{"formula": "ZnPd8", "sg": "I4/mmm", "xc": "DFT (r2SCAN)", "volume [Å³ per atom]": 15}
{"formula": "PdIr3Sr2Ge4", "sg": "P-4m2", "xc": "DFT (r2SCAN)", "volume [Å³ per atom]": 19}
{"formula": "BiP3O9", "sg": "P2_1/c", "xc": "DFT (r2SCAN)", "volume [Å³ per atom]": 13, "experiment": "volume 13.07 Å³/atom (diffraction)"}
{"formula": "Co4VGe2", "sg": "R-3m", "xc": "DFT (r2SCAN)", "volume [Å³ per atom]": 12}
{"formula": "NbTiS4", "sg": "C2/m", "xc": "r²SCAN+rVV10", "volume [Å³ per atom]": 19}
{"formula": "AuNpO8Te2", "sg": "C2/m", "xc": "r²SCAN+rVV10", "volume [Å³ per atom]": 16}
{"formula": "ZrIn2CaO6", "sg": "R3", "xc": "DFT (r2SCAN)", "volume [Å³ per atom]": 13}
{"formula": "C18H16N2O2S2", "sg": "P-1", "xc": "r²SCAN+rVV10", "volume [Å³ per atom]": 10}
{"formula": "Co3U", "sg": "R-3m", "xc": "DFT (r2SCAN)", "volume [Å³ per atom]": 14}
{"formula": "WBi14O24", "sg": "I4/m", "xc": "DFT (r2SCAN)", "volume [Å³ per atom]": 16}
{"formula": "In2Mg3Ca4", "sg": "P-3m1", "xc": "DFT (r2SCAN)", "volume [Å³ per atom]": 29}
{"formula": "SnBiO2F", "sg": "P2_1/m", "xc": "DFT (r2SCAN)", "volume [Å³ per atom]": 17}
{"formula": "UAuSr2S5", "sg": "Cmc2_1", "xc": "DFT (r2SCAN)", "volume [Å³ per atom]": 24}
{"formula": "HgCeLi2Se4", "sg": "P2/m", "xc": "DFT (r2SCAN)", "volume [Å³ per atom]": 23}
{"formula": "KAuN12", "sg": "C2/c", "xc": "DFT (r2SCAN)", "volume [Å³ per atom]": 15}
{"formula": "CaBaRb2Cl6", "sg": "P2_1/c", "xc": "r²SCAN+rVV10", "volume [Å³ per atom]": 33}